Calculated properties

P, sheet, +0.8% uniaxial strain along a shortest lattice vector | PET-OMat-S (machine-learned potential) | energy relative to the unstrained cell: 0.627 meV/atom | uniaxial stress, positive in tension: 0.667 N/m
trigonal B2NP [P3m1], +1% (11-20) biaxial strain | GFN1-xTB (tight binding) | lowest optical phonon at the zone centre (negative if imaginary): 270.1 cm⁻¹
rhombohedral Co3RuSi4 [R3], -4.5% [1-100] uniaxial strain | LAK | magnetic moment: 0.24 μB per atom
orthorhombic Li3O4Ta [Pmn2_1] | hybrid DFT (HSE06) | calculated smallest direct gap: 7.239 eV; vs experiment: Li3O4Ta (alloy, Fm-3m): smallest direct gap = 4.95 eV (diffuse reflectance)
cubic BiGa4Sb3 [P-43m], +2.4% (001) biaxial strain | DFT (PBEsol) | calculated band gap: 0.00 eV
orthorhombic Hf4Si5Ti [Immm] | DFT (r2SCAN) | density: 8.069 g/cm³ | mean distance to the nearest neighbour: 2.629 Å | lattice constant a: 3.776 Å | lattice constant b: 5.306 Å | lattice constant c: 18.54 Å | mean distance from the Si site to its 6 nearest neighbours: 2.649 Å
monoclinic Nb3S8Ta [P2/m] | SevenNet-0 (machine-learned potential) | formation energy: -0.83 eV per atom
cubic O4SiTi [F-43m] | DFT-LDA (remark: without LO-TO splitting) | highest zone-center phonon: 1087 cm⁻¹
AlGaNAs [Pc], on the lattice of AlGaNP | PBE+D3 | density of states within about 0.4 eV of the Fermi level: 0.137 states/eV per atom
rhombohedral AlAsBN [R3m], -2.25% (10-10) biaxial strain | DFT-LDA (remark: without LO-TO splitting) | highest zone-center phonon: 944 cm⁻¹
cubic Ca2F6KRb [Fm-3m] | DFT (r2SCAN) | electron effective mass: 0.53 electron masses
In2TeSe [Cm], -1.2% biaxial strain in the (001) plane | PBE+D3(BJ) | energy relative to the unstrained cell: 1.963 meV/atom | mean in-plane stress, positive in tension: -0.817 GPa
tetragonal O6Pb2SbSc [P4/mmm], P4/mmm chemical order, 67% hetero-pairs | r2SCANh (remark: doubtful: it includes the strain energy of another functional's geometry) | energy relative to the Fm-3m order: 45.19 meV/atom
cubic AlMoTaTi [F-43m] | PET-OMat-S (machine-learned potential) | volume: 16.5 Å³ per atom
SrCu2Ga [R-3m] | rSCAN | density of states within about 0.2 eV of the Fermi level: 0.443 states/eV per atom | mean Fermi velocity: 6.650 10⁵ m/s
hexagonal AgLiO [P6_3/mmc] | MACE-MPA-0 (machine-learned potential) (remark: without LO-TO splitting) | highest zone-center phonon: 611 cm⁻¹
monoclinic AsCu2Mn2Sb [P2_1/m], -1.5% [100] uniaxial strain | DFT (PBE) | density of states within about 0.4 eV of the Fermi level: 0.588 states/eV per atom | spin polarisation near the Fermi level: -35.87 % | largest spin moment on one atom: 3.492 μB | energy relative to the unstrained cell: 0.985 meV/atom | uniaxial stress, positive in tension: -1.473 GPa
orthorhombic Ag5CuSn2 [Pmm2], +3% [100] uniaxial strain, lateral dimensions fixed | DFT (PBE) | calculated band gap: 0.00 eV
cubic GeSe | DFT (PBE) (remark: doubtful: it includes the strain energy of another functional's geometry) | formation energy: -0.23 eV per atom; vs experiment: GeSe (Pnma): formation enthalpy = -50.3 kJ/mol (298.15 K)
Ti4PtSi3 [Pm] | SevenNet-l3i5 (machine-learned potential) (remark: without LO-TO splitting) | highest zone-center phonon: 382 cm⁻¹
trigonal MgO3Zn2 [P3m1], P3m1 chemical order, 33% hetero-pairs | DFT (PBEsol) | formation energy: -1.86 eV per atom
CuAu-ordered GaInSb2 [P-4m2] | DFT (PBE) (remark: without LO-TO splitting) | highest zone-center phonon: 189 cm⁻¹
orthorhombic As4GaIn3 [Pmmm], P = 3 GPa | PBE+D3(BJ) | volume: 21.2 Å³ per atom
CsVOF3 [Pbam] | DFT (r2SCAN) | largest spin moment on one atom: 1.080 μB
orthorhombic B2GaN4Sc [Amm2], +0.5% [010] uniaxial strain | DFT (PBEsol) | lattice constant a: 2.864 Å | lattice constant b: 5.677 Å | lattice constant c: 8.823 Å | density: 4.453 g/cm³ | mean distance to the nearest neighbour: 1.718 Å | shortest distance from B to its first shell of neighbours: 1.589 Å
tetragonal AlCuLa2 [P4/mmm] | DFT (PBEsol) | density of states within about 0.2 eV of the Fermi level: 0.884 states/eV per atom | mean Fermi velocity: 3.193 10⁵ m/s
Ga2BP3 [Imm2], at 5 GPa | DFT (PBEsol) | hole mass (harmonic mean over directions): 0.248 m_e
orthorhombic As2In4NSb [Pmm2] | PET-OMAD-S (machine-learned potential) | volume: 25.8 Å³ per atom
rhombohedral GaN5Y4 [R3m] | DFT (PBE) | volume: 17.1 Å³ per atom
rhombohedral InO3Sc [R3c] | DFT (PBE) | hole mass (harmonic mean over directions): 1.805 m_e | shear modulus (Hill average): 67.73 GPa | Young's modulus (Hill average): 178.2 GPa | elastic constant C11: 275.1 GPa | elastic constant C12: 138.4 GPa
rhombohedral Bi2FeMnO6 [R3] | RPBE (remark: doubtful: the run may have ended in a false, metastable or unconverged electronic or spin state) | density of states within about 0.2 eV of the Fermi level: 0.973 states/eV per atom | spin polarisation near the Fermi level: 1.98 % | largest spin moment on one atom: 0.258 μB
trigonal N3NbTiV [P3m1] | DFT (PBE) | lattice constant a: 2.875 Å | lattice constant c: 8.222 Å | density: 6.593 g/cm³ | mean distance to the nearest neighbour: 2.133 Å